Compound & Symmetry & Theory & Result & observed \\
\hline
SrPd2Tl3 & P6/mmm & r²SCAN & mass per unit volume 10.29 g/cc; formation energy ΔE$_{cp}$ relative to the most competing phases 123 meV per atom; cohesive energy of the solid 2.99 eV per atom; Fermi-level density of states 0.54 per eV per atom & - \\
orthorhombic AcBN$_2$ & Cmc2$_1$ & r²SCAN & mass per unit volume 7.62 g/cc; formation energy ΔE$_{cp}$ relative to the most competing phases 43 meV per atom; cohesive energy of the solid 6.28 eV per atom & - \\
rhombohedral CaPb$_2$TeO$_6$ & R$\bar{3}$ & r2SCAN+rVV10 & mass per unit volume 7.95 g/cc; formation energy ΔE$_{cp}$ relative to the most competing phases 5 meV per atom; cohesive energy of the solid 4.59 eV per atom & CaPb2TeO6 (monoclinic): density = 7.888 g/cm³ (X-ray density) \\
Ag3BrCl2 & P-3m1 & r²SCAN & net magnetic moment μ 0.00 μB/atom & - \\
CsH & P-6m2 & r2SCAN+rVV10 & mass per unit volume 3.68 g/cc; cohesive energy of the solid 1.83 eV per atom & CsH (Fm-3m): cohesive energy = 82 kcal/mol, or 1.78 eV per atom; CsH (cubic, Fm-3m): density = 3.41 g/cm³ \\
tetragonal Au$_4$Si & I$\bar{4}$2m & r²SCAN & ΔE$_f$ -0.02 eV per atom & - \\
ilmenite-type sodium niobate & - & r²SCAN & high-frequency relative permittivity 3.74; lowest Γ-point optical vibrational wavenumber 166 cm⁻¹; highest zone-centre phonon wavenumber with the longitudinal-optical (LO) correction 812 cm⁻¹; ω$_{min}$ of the polar optical modes 178 cm⁻¹; static birefringence Δn(0) 1.79 & - \\
rhombohedral Pb$_2$(CO$_3$)(SeO$_3$) & R3 & r2SCAN+rVV10 & calculated band-gap energy 3.92 eV & - \\
hexagonal CsW$_4$S$_8$ & P$\bar{6}$m2 & r2SCAN+rVV10 & mass per unit volume 5.91 g/cc; formation energy ΔE$_{cp}$ relative to the most competing phases 41 meV per atom; cohesive energy of the solid 5.46 eV per atom; Fermi-level density of states 0.26 per eV per atom & - \\
orthorhombic CsBOS & Cmc2$_1$ & r2SCAN+rVV10 & net magnetic moment μ 0.00 μB/atom & - \\
hexagonal YMgIn & P$\bar{6}$2m & phonons alone in r2SCAN, at 300 K & electron mean free path λ at 300 K (r2SCAN) 26.1 nm & - \\
AlSn2TaO6 & R3 & a calculation of effective masses (r2SCAN on HSE06's structure, without spin-orbit coupling) & averaged hole mass from the r2SCAN meta-GGA 0.63 m_e; electron density-of-states effective mass 3.47 m_e; electron effective mass in the lightest direction 0.99 m_e; m*$_e$ along the heaviest axis 1.02 m_e; CB to CB+1 separation ΔE at the CBM k-point 0.43 eV; m*$_{DOS}$,h 0.64 m_e & - \\
trigonal GaBS$_2$ & P3m1 & rev-vdW-DF2 & net magnetic moment μ 0.00 μB/atom & - \\
orthorhombic SrNiGe & Pnma & r²SCAN & cell volume per atom 22.5 Å³/atom & volume = 22.71 Å³/atom (293 K, diffraction) \\
tetragonal RhIr & P4/mmm & r²SCAN & inverse absorption coefficient α⁻¹ at 30.4 nm from time-dependent density functional theory 13.0 nm; inverse absorption coefficient α⁻¹ at 58.4 nm from time-dependent density functional theory 3.6 nm; TD-DFT reflectivity R at λ = 30.4 nm 2.42 %; TD-DFT reflectivity R at λ = 58.4 nm 29.7 % & - \\
Pb2IBr2Cl & Pmc21 & HSE & calculated minimum direct energy gap 3.70 eV & - \\